Computed values

TaVNb2S8, 2D slab
functional: PBEsol
computed band-gap energy: 0.00 eV

K3RbNa4Se4 (space group P-43m, cubic)
functional: PBE
computed band-gap energy: 2.06 eV

ordered Ga0.75Al0.25As (space group Pmm2, orthorhombic), (100) biaxial strain, ε = +2%
functional: HSE06@PBE
computed band-gap energy: 1.18 eV
experimental value: Ga0.75Al0.25As (alloy, F-43m): band gap = 1.81 eV (film, 300 K, direct, reflectivity)

GeZrSi2O8 (space group Amm2, orthorhombic), at p = 1.5 GPa
functional: HSE06@PBE
computed band-gap energy: 5.19 eV

Ti2PtNiSi4 (space group Pm, monoclinic), (001) plane strained biaxially by +1.6%, remaining dimensions unchanged
functional: PBE
computed band-gap energy: 0.00 eV

Mo2TiSe6 (space group P-3m1), on the lattice of Hf2TiSe6
functional: LDA
computed band-gap energy: 0.00 eV

Hf3CN2 (space group P2/m)
functional: SCAN
computed band-gap energy: 0.00 eV

InGaAl4N6 (space group Cm, monoclinic), -2.25% strain along the [100] axis, no transverse cell relaxation
functional: PBEsol
computed band-gap energy: 2.47 eV

AgInTe2 (space group P4/mmm)
functional: PBEsol
computed band-gap energy: 0.00 eV
experimental value: AgInTe2 (I-42d): band gap = 1.03 eV

ordered AlP0.6Sb0.4 (space group R3m, rhombohedral)
functional: HSE06
computed band-gap energy: 1.06 eV

rock-salt iron mononitride, keeping the VN lattice
functional: PW91
computed band-gap energy: 0.00 eV

ordered GaP0.5As0.5 (space group Pmn21, orthorhombic), (001) biaxial strain, ε = -1%
functional: HSE06@PBE
remark: doubtful: the k-points may have missed a band edge, or a crossing of bands
computed band-gap energy: 1.95 eV
experimental value: unstrained GaP0.5As0.5 (alloy, F-43m): band gap = 2.0 eV (300 K)

ordered Zr0.5Ti0.5O2 (space group I-4m2, tetragonal)
functional: HSE06
computed band-gap energy: 3.83 eV
experimental value: Zr0.5Ti0.5O2 (alloy, Pbcn): band gap = 3.65 eV (diffuse reflectance at room temperature)

Ba2TiVS6 (space group P-3m1, trigonal), (0001) biaxial strain, ε = -2%
functional: r²SCAN
computed band-gap energy: 0.00 eV

Cs2CdPbBr6 (space group Fm-3m)
functional: HSE06
computed band-gap energy: 2.64 eV

Cd3MnAs2I2 (space group P3m1, trigonal), +2% [1-100] uniaxial strain
functional: PBEsol
computed band-gap energy: 0.00 eV

HfTaB2 (space group P4/mmm, tetragonal), keeping the HfTaC2 lattice
functional: PBEsol
computed band-gap energy: 0.00 eV

Ba2TiNbO6 (space group P4/mmm), at 7.5 GPa
functional: PBE
computed band-gap energy: 0.00 eV

HfZrSi2O8 (space group C222, orthorhombic), -0.5% [100] uniaxial strain
functional: HSE06@PBE
computed band-gap energy: 5.46 eV

SnS (stannous sulfide) (space group P63mc, hexagonal)
functional: PBE
computed band-gap energy: 0.74 eV
experimental value: SnS (orthorhombic (GeS-type, Pnma)): band gap = 1.16 eV (single crystal, 20 K, x-polarised optical absorption)

In2Ga2SeTe3 (space group Fmm2, orthorhombic), (100) plane strained biaxially by +3%, remaining dimensions unchanged
functional: HSE06
computed band-gap energy: 1.11 eV

Na2KCrF6 (space group Fm-3m, cubic)
functional: PBE+U
computed band-gap energy: 4.42 eV

Cd3ZnSe2Te2 (space group P3m1, trigonal), -3% [0001] uniaxial strain
functional: HSE06@PBE
computed band-gap energy: 0.82 eV

PbSe2O5 (lead diselenite) (space group P21/c, monoclinic)
functional: HSE06
computed band-gap energy: 4.24 eV

ordered CdS0.5Se0.5, 2D slab, keeping the Sn2SSe lattice
functional: HSE06
computed band-gap energy: 1.27 eV

CrMnPGe (space group Cm, monoclinic)
functional: LDA
remark: doubtful
computed band-gap energy: 0.00 eV

Ca3PbO (space group Pm-3m, cubic), keeping the Ba3PbO lattice
functional: PBE0
computed band-gap energy: 0.00 eV

In3GaN4 (space group P3m1), -0.8% uniaxial strain along [0001]
functional: HSE06
computed band-gap energy: 0.89 eV

rutile SnO2 (space group P42/mnm)
functional: HSE06
computed band-gap energy: 2.66 eV
experimental value: band gap = 3.7 eV (rutile, 0 K)

PbSe (lead monoselenide), 2D slab
functional: r²SCAN
computed band-gap energy: 1.69 eV

InGaAl8As10 (space group Cm, monoclinic), (100) biaxial strain, ε = -1%
functional: HSE06@PBE
computed band-gap energy: 1.95 eV

ordered In0.5Al0.5P (space group P3m1, trigonal), keeping the InAlAs2 lattice
functional: HSE06@PBE
computed band-gap energy: 1.66 eV
experimental value: In0.5Al0.5P (alloy, F-43m): smallest direct gap = 2.61 eV (film, 6e+17 carriers per cm³, p-type cladding layer in laser structure, photoreflectance)